Calculated properties

MACE-MPA-0+D3(BJ) (machine-learned potential) predicts that PtS₂ in #164 (remark: doubtful: it relaxed to a cell whose proportions differ from the given one's by over 8%) has an atomic volume of 18.3 Å^3/atom. As measured, it has a volume of 18.26 Å³/atom (diffraction).